{"compound": "bismuthinite (Bi₂S₃)", "method": "GGA-PBE", "computed VBM–CBM gap [eV]": 1.4, "lab value": "band gap 1.3 eV (298 K)"}
{"compound": "BrInSb₂Se₄", "space_group": "#12", "system": "on the r2SCAN+rVV10 structure", "method": "HISS", "computed VBM–CBM gap [eV]": 1.8, "lab value": "band gap 1.35 eV (UV-vis diffuse reflectance)"}
{"compound": "Bi₂O₅Sr₂", "space_group": "#62", "system": "on the r2SCAN structure", "method": "PBE0", "computed VBM–CBM gap [eV]": 3.9}
{"compound": "tetragonal BiIO", "method": "r2SCAN0", "computed VBM–CBM gap [eV]": 3.2, "lab value": "band gap 1.89 eV (298 K, indirect, optical absorption)"}